DFT results

HfTa5C6 (P-3m1) by PBEsol → D_calc 14.34 g/cm^3, mean nearest-neighbour distance 2.228 Å, a-axis length 3.160 Å, length of lattice vector c 15.47 Å, average Hf-site bond length (6 nearest neighbors) 2.277 Å
BaAu5 (P6/mmm) by r²SCAN → D_calc 13.89 g/cm^3, mean nearest-neighbour distance 2.908 Å, a-axis length 5.880 Å, average Ba-site bond length (18 nearest neighbors) 3.596 Å [experiment: a = 5.69, c = 4.54 Å (CaZn5 type)]
Zn4HfSiO8 (I-4) by PBEsol → D_calc 5.722 g/cm^3, mean nearest-neighbour distance 1.830 Å, a-axis length 7.144 Å, length of lattice vector c 6.780 Å, average Hf-site bond length (4 nearest neighbors) 1.936 Å
SnCdO2 (P4mm) by PBE+D3(BJ) → D_calc 6.484 g/cm^3, mean nearest-neighbour distance 2.207 Å, length of lattice vector c 4.351 Å, average Cd-site bond length (4 nearest neighbors) 2.230 Å
MnNi2Sb (P63/mmc) by PBEsol → D_calc 8.682 g/cm^3, mean nearest-neighbour distance 2.488 Å, a-axis length 4.131 Å, length of lattice vector c 7.611 Å, average Mn-site bond length (14 nearest neighbors) 2.825 Å
titanium(III) phosphide (TiP) (Fm-3m), started as C2/m by PBEsol → D_calc 4.361 g/cm^3, mean nearest-neighbour distance 2.467 Å, a-axis length 4.933 Å, d_min(Ti–any atom) 2.467 Å [experiment: TiP (P63/mmc): density 4.08 g/cm³ (crystal or theoretical maximum density)]
strontium tin oxide (SrSnO3) (P4/mbm) by PBEsol → D_calc 6.389 g/cm^3, mean nearest-neighbour distance 2.159 Å, a-axis length 5.663 Å, length of lattice vector c 4.122 Å, average Sn-site bond length (6 nearest neighbors) 2.052 Å [experiment: SrSnO3 (perovskite, Pnma): density 6.434 g/cm³ (from unit-cell volume)]
manganese monoarsenide (MnAs) (P63/mmc), started as P63/mmc by PBEsol → D_calc 7.241 g/cm^3, mean nearest-neighbour distance 2.465 Å, a-axis length 3.588 Å, length of lattice vector c 5.342 Å, d_min(Mn–any atom) 2.465 Å [experiment: density 6.18 g/cm³, a = 3.724, c = 5.706 Å (α, NiAs type)]
BaGa2 (P4/nmm) by PBEsol → D_calc 5.685 g/cm^3, mean nearest-neighbour distance 2.919 Å, a-axis length 4.584 Å, length of lattice vector c 7.694 Å, average Ga-site bond length (4 nearest neighbors) 2.720 Å
PtRu3 (R-3m) by PBEsol → D_calc 15.02 g/cm^3, mean nearest-neighbour distance 2.645 Å, a-axis length 2.684 Å, length of lattice vector c 26.49 Å, average Ru-site bond length (12 nearest neighbors) 2.680 Å
Li2NiO2 (Immm) by r²SCAN → D_calc 3.774 g/cm^3, mean nearest-neighbour distance 1.900 Å, a-axis length 2.763 Å, length of lattice vector b 3.765 Å, length of lattice vector c 8.846 Å, average Ni-site bond length (4 nearest neighbors) 1.870 Å [experiment: a = 2.779, b = 3.743, c = 9.026 Å (diffraction, on the paper's own axes)]
TaHfN2 (Imm2) by PBE → D_calc 14.05 g/cm^3, mean nearest-neighbour distance 2.246 Å, a-axis length 3.010 Å, length of lattice vector b 5.809 Å, length of lattice vector c 5.236 Å, average Hf-site bond length (6 nearest neighbors) 2.274 Å
copper(II) metavanadate (CuV2O6) (C2/m) by PBE → D_calc 3.730 g/cm^3, mean nearest-neighbour distance 1.744 Å, a-axis length 9.673 Å, length of lattice vector b 3.588 Å, length of lattice vector c 6.823 Å, β angle of the conventional unit cell 100.6 deg
barium iron tantalate (Ba2FeTaO6) (P4/mmm) by PBEsol → D_calc 7.607 g/cm^3, mean nearest-neighbour distance 2.139 Å, a-axis length 3.994 Å, length of lattice vector c 8.312 Å, average Ba-site bond length (12 nearest neighbors) 2.870 Å
HfZr3W2N6 (P-3m1) by PBEsol → D_calc 11.12 g/cm^3, mean nearest-neighbour distance 2.229 Å, a-axis length 2.990 Å, length of lattice vector c 17.44 Å, average W-site bond length (6 nearest neighbors) 2.194 Å
Mg6CdZnSe8 (Cmmm) by LDA → D_calc 5.026 g/cm^3, mean nearest-neighbour distance 2.681 Å, a-axis length 7.643 Å, length of lattice vector b 21.67 Å, length of lattice vector c 3.811 Å, average Se-site bond length (6 nearest neighbors) 2.703 Å